Calculated properties

B2O3 (P-6)
functional: r2SCANh
theoretical min. direct gap: 7.40 eV
mass density: 1.62 g/cm3
energy relative to competing phases: 38 meV atom⁻¹
experiment: B2O3 (amorphous): density 1.83 g/cm³ (vitreous, approximate)

RbKHfO$_{2}$(O$_{2}$) (C2/c)
functional: hybrid DFT (HSE06)
theoretical min. direct gap: 5.35 eV
theoretical E$_{g}$^SOC: 5.01 eV

Ca$_{2}$PbTiSi$_{2}$O$_{10}$ (P$\bar{1}$)
functional: hybrid DFT (HSE06)
theoretical min. direct gap: 4.06 eV

CaSi4O9 (C2)
functional: hybrid DFT (HSE06)
theoretical min. direct gap: 6.84 eV

In2GeTe6 (C2/c)
functional: r2SCANh
theoretical min. direct gap: 1.56 eV
mass density: 4.80 g/cm3
energy relative to competing phases: 89 meV atom⁻¹

Cs$_{2}$MgGeTe$_{2}$Se$_{2}$ (P$\bar{4}$2$_{1}$m)
functional: HSE06+D3
theoretical min. direct gap: 2.08 eV
theoretical E$_{g}$^SOC: 1.82 eV
mass density: 4.92 g/cm3
energy relative to competing phases: 47 meV atom⁻¹

Cd$_{5}$(SH)S$_{4}$Cl (Pm)
functional: HSE06+D3
theoretical min. direct gap: 2.47 eV
theoretical E$_{g}$^SOC: 2.45 eV
mass density: 4.46 g/cm3
energy relative to competing phases: 22 meV atom⁻¹

ordered BeSe$_{0.75}$S$_{0.25}$ (Pmn2$_{1}$)
functional: hybrid DFT (HSE06)
theoretical min. direct gap: 4.39 eV

beta-V$_{2}$O$_{5}$
functional: hybrid DFT (HSE06)
theoretical min. direct gap: 3.22 eV
experiment: V2O5 (Pmmn): smallest direct gap 2.3 eV (powder, diffuse reflectance)

Ba$_{2}$Sc$_{2}$(B$_{2}$O$_{5}$)(BO$_{3}$)$_{2}$ (C2/c)
functional: hybrid DFT (HSE06)
theoretical min. direct gap: 6.01 eV

ordered GaTe$_{0.5}$Se$_{0.5}$ (P$\bar{6}$m2)
functional: hybrid DFT (HSE06)
theoretical min. direct gap: 1.02 eV
theoretical E$_{g}$^SOC: 0.88 eV
experiment: GaTe0.5Se0.5 (alloy, monoclinic, C2/m): band gap 1.8 eV (nanostructure, photoluminescence)

CdGeN2 (Pna21)
functional: hybrid DFT (HSE06)
theoretical min. direct gap: 2.30 eV
theoretical E$_{g}$^SOC: 2.30 eV
mass density: 6.77 g/cm3
energy relative to competing phases: 59 meV atom⁻¹

AgTaO3 (R-3c)
functional: hybrid DFT (HSE06)
theoretical min. direct gap: 3.57 eV
mass density: 9.20 g/cm3
energy relative to competing phases: 8 meV atom⁻¹
experiment: AgTaO3 (perovskite type): density 9.244 g/cm³ (X-ray cell volume)

Ca$_{2}$NF (Pmmn)
functional: hybrid DFT (HSE06)
theoretical min. direct gap: 3.11 eV
mass density: 3.01 g/cm3
energy relative to competing phases: 13 meV atom⁻¹

In$_{4}$Ga$_{2}$SbAs$_{5}$ (Pmm2)
functional: hybrid DFT (HSE06)
theoretical min. direct gap: 0.34 eV
theoretical E$_{g}$^SOC: 0.23 eV

wurtsalt ZnZrN$_{2}$ (P3m1)
functional: hybrid DFT (HSE06)
theoretical min. direct gap: 3.96 eV
theoretical E$_{g}$^SOC: 3.23 eV
mass density: 6.26 g/cm3
energy relative to competing phases: -38 meV atom⁻¹